| Compound | Space group | System | Theory | V/N [Å3/atom] | experiment |
|---|---|---|---|---|---|
| Nb4Mo8IrRh3 | Cm | +1.5% biaxial strain in the (001) plane | DFT-PBEsol | 15.8 | - |
| triclinic magnesium pyrovanadate | - | (001)-plane biaxial strain: +3% | DFT-PBEsol | 12.5 | unstrained Mg2V2O7 (P-1): volume = 12.13 Å³/atom (diffraction) |